Simulation summary

Pd2PtZn3 (131) [Cmmm] by learned potential, on a structure that it relaxed and DFT didn't => E_ads(C) (MLIP relaxation and energy) 4.11 eV, E_ads(CH3) from MLIP relaxation 0.71 eV, MLP-predicted Ead of C minus that of CH3 on the MLP-relaxed structure 3.40 eV
K3O7Si2Y [P6_3/mmc] by an estimate of Ce³⁺'s light (PBEsol ΔSCF and a learned potential's force constants, scaled to measurement) => predicted energy of the 5d–4f luminescence of Ce³⁺ 3.31 eV
Cs2Sn2Se3 [I213] by r²SCAN+rVV10 => volume per atom 44.5 A^3/atom
Al3CuTi [P4/mmm] by DFT (r2SCAN) => mass density 4.27 g/cm3, cohesive energy 4.25 eV/atom, N(EF) 0.32 per eV per atom
Er2NiSn6 [Cmmm] by DFT (LDA) => volume per atom 22.3 A^3/atom
crystal of GaN with magnesium doping of 10^15.5 per cm³, thermally annealed at 900 °C following 900 °C growth at anion share 1 under hydrogen at 10^0 bar by r²SCAN (remark: hydrogen from H2 or its compound with the anion, whichever gives it the lower chemical potential) => Fermi level position at 300 K 0.273 eV, acceptor binding energy 0.218 eV
SrCl2 [P-421m] by r²SCAN+rVV10 => formation enthalpy -2.91 eV/atom; vs experiment: SrCl2 (cubic, Fm-3m): formation enthalpy = -828.9 kJ/mol (298 K)
CsLa2H2S2 [P-3m1] by DFT (r2SCAN) => formation enthalpy -1.53 eV/atom
BaAl2Ge2 [I4/mmm] by DFT-PBE => magnetization M 0.00 μB per atom
CaLuPd2 (110) [Fm-3m] by DFT-PBE => work function φ 3.11 eV
GeSeSn2Te2 [P3m1] by r²SCAN+rVV10 => mass density 6.19 g/cm3, energy relative to competing phases 39 meV per atom, cohesive energy 3.36 eV/atom
BLiO2 [I-42d] by DD-r²SCANH => computed bandgap 11.43 eV; vs experiment: BLiO2 (P21/c): optical gap = 7.56 eV (vacuum-UV transmission cutoff)
BaPt3 (10-17) [R-3m] by DFT (r2SCAN) => surface energy γ 1.06 J/m^2
GaP with 10% GaAs, doped with 10^19.6 cm⁻³ Be and 10^19.5 cm⁻³ Te, grown at 1000 °C with anion share 0.45 by HSE (33% exact exchange) defect energies in mass action => log10 of the hole concentration in cm⁻³ 18.91
InLaPt [P-62m], H interstitial by DFT (r2SCAN) => binding energy Eb of one inserted H atom 0.12 eV, ΔV_rel(H_i) 3.4 Å^3, change in total cell magnetisation on addition of one hydrogen atom 0.00 μB
PtB [Cmcm], (130) surface by DFT (r2SCAN) => work function φ 4.77 eV
elpasolite Cs2F6InK [Fm-3m] by DFT (r2SCAN) => mass density 4.46 g/cm3, energy relative to competing phases -39 meV per atom, cohesive energy 4.01 eV/atom
CuLaPb [P6_3mc] by DFT (r2SCAN) => volume per atom 25.4 A^3/atom
AuSbTe [C2/c] by r²SCAN+rVV10 => lowest formation energy of an AB + BA antisite defect pair 0.48 eV
CsCuH2O2 (010) [P2_1/c] by r²SCAN+rVV10 => surface energy γ 0.26 J/m^2
CsLuO2 [P63/mmc] by r²SCAN+rVV10 => formation enthalpy -2.95 eV/atom
AlGaS3 [P-3m1] by DFT (r2SCAN) => computed bandgap 2.30 eV
F6Na2Pb [R-3] by hybrid DFT (HSE06) => computed minimum direct band gap 5.36 eV
F5NaTe [Cm], gap: HSE06, wavelength: 589, thickness: 500 by r²SCAN with independent particles and HSE06's gap, where absorption reaches 1 per μm (remark: by direct transitions alone, 0.45 eV above the indirect gap) => threshold energy hν for an absorption coefficient of 1 per micron 7.25 eV